| Crystal | Space group | Theory | Remark | Atomic volume [A^3/atom] | measured |
|---|---|---|---|---|---|
| Hf2NbMoC4 | #160 | PET-OMat-S (machine-learned potential) | - | 12 | - |
| antiperovskite Mn3PdN | - | PET-OMat-S (machine-learned potential) | not the ground state | 12 | volume 12.60 Å³/atom (diffraction) |
| AgAuCuSn | P3m1 | DFT-r2SCAN | - | 20 | - |
| HfOs2 | P63/mmc | MACE-MPA-0 (machine-learned potential) | - | 17 | - |